We ran r²SCAN on ordered Al<sub>2</sub>Hf<sub>0.5</sub>Ti<sub>0.5</sub>O<sub>5</sub> [No. 38] (-1.2% (001) biaxial strain) and found that its volume is 10.4 Å³ per atom.
When tetragonal lead titanate is calculated with PBEsol, the volume is 12.6 Å³ per atom. Measurements on it find a volume of 12.63 Å³/atom (diffraction).
When CoNi3Si8 [Cmmm] is calculated with GFN1-xTB (tight binding), the volume is 14.5 Å³ per atom.
We ran PBE+U on Ti<sub>9</sub>MnO<sub>20</sub> [No. 12] and found that its volume is 10.6 Å³ per atom.
When VSn<sub>3</sub>S<sub>7</sub>Se [No. 156] (-2% (0001) biaxial strain) is calculated with rev-vdW-DF2, the volume is 21.6 Å³ per atom.
When Ba2SrTi3O9 [Cm] (+1% biaxial strain in the (001) plane) is calculated with MACE-MPA-0+D3(BJ) (machine-learned potential), the volume is 13.0 Å³ per atom.
We ran vdW-DF-cx on ZnSiPAs [No. 160] and found that its volume is 20.8 Å³ per atom.
When CdCu<sub>3</sub>O<sub>4</sub> [No. 221] is calculated with revPBE, the volume is 11.0 Å³ per atom.
We ran GFN1-xTB (tight binding) on Ga<sub>5</sub>AlAs<sub>5</sub>P [No. 156] and found that its volume is 23.4 Å³ per atom.
When Ag<sub>7</sub>MnAs<sub>4</sub> [No. 111] is calculated with PBE, the volume is 21.0 Å³ per atom.
When MgSnO2 [P4mm] (at 4 GPa) is calculated with PBE+D3, the volume is 15.6 Å³ per atom.
When CdSnTe<sub>2</sub> [No. 65] is calculated with PBE, the volume is 30.4 Å³ per atom.
When Ga2TeSe [P3m1] (+1.6% biaxial strain in the (0001) plane) is calculated with PBE+D3(BJ), the volume is 27.7 Å³ per atom.
When ordered Cd<sub>0.25</sub>Mg<sub>0.75</sub>O [No. 6] is calculated with PBEsol, the volume is 12.9 Å³ per atom.
We ran PBE on ZnAl<sub>2</sub>CGe [No. 156] (remark: doubtful) and found that its volume is 17.3 Å³ per atom.
We ran MACE-MPA-0 (machine-learned potential) on Ga<sub>4</sub>N<sub>2</sub>PAs [No. 156] and found that its volume is 16.7 Å³ per atom.
When ordered Hf<sub>0.5</sub>Zr<sub>0.5</sub>N [No. 12] (+1.6% (010) biaxial strain) is calculated with PBEsol, the volume is 11.8 Å³ per atom.
When PbSiCO [No. 156] is calculated with rev-vdW-DF2, the volume is 14.6 Å³ per atom.
We ran PBE on NaLaZr2O6 [P4/mmm] (at 12 GPa) and found that its volume is 13.2 Å³ per atom.
We ran PBEsol on Sr2HfRuO6 [C2/m] (+3% biaxial strain in the (001) plane) and found that its volume is 13.1 Å³ per atom.
When calcium chloride (CaCl<sub>2</sub>) [No. 225] (+1% (001) biaxial strain) is calculated with SevenNet-l3i5+D3(BJ) (machine-learned potential), the volume is 25.1 Å³ per atom. As measured, unstrained CaCl2 (Pnnm) has a volume of 28.09 Å³/atom (diffraction).
We ran PBE on CaNi<sub>6</sub>As<sub>4</sub> [No. 187] and found that its volume is 14.0 Å³ per atom.
When Ti<sub>2</sub>MoCo [No. 123] is calculated with EAM (force field), the volume is 15.6 Å³ per atom.
When WHfSi<sub>2</sub>O<sub>8</sub> [No. 6] is calculated with CHGNet 0.3.0 (machine-learned potential), the volume is 10.2 Å³ per atom.
We ran PET-OMat-S (machine-learned potential) on YNiSi3 [Cmmm] and found that its volume is 16.4 Å³ per atom. When YNiSi3 (Amm2) is measured, the volume is 16.59 Å³/atom (diffraction).
We ran LDA on Au<sub>2</sub>V<sub>3</sub>S<sub>6</sub>Te [No. 189] and found that its volume is 16.4 Å³ per atom.
We ran r²SCAN on delta3-molybdenum mononitride (-1.5% (0001) biaxial strain) and found that its volume is 9.9 Å³ per atom. In the lab, unstrained MoN (P63mc) shows a volume of 10.01 Å³/atom (diffraction).
When Ti<sub>3</sub>CN<sub>2</sub> [No. 71] (-1.6% (001) biaxial strain) is calculated with GFN1-xTB (tight binding), the volume is 9.3 Å³ per atom.
When Co<sub>2</sub>NiSi<sub>6</sub> [No. 164] (16 GPa) is calculated with r²SCAN, the volume is 11.7 Å³ per atom.
We ran PET-OMAD-S (machine-learned potential) on Cu<sub>6</sub>ZnGe [No. 187] (+2% [0001] uniaxial strain) and found that its volume is 12.1 Å³ per atom.
When IrV2NbO8 [Cmmm] is calculated with PBEsol, the volume is 10.4 Å³ per atom.
We ran PBE on Nb<sub>3</sub>VC<sub>3</sub>Si [No. 156] (-2% [1-100] uniaxial strain) and found that its volume is 12.0 Å³ per atom.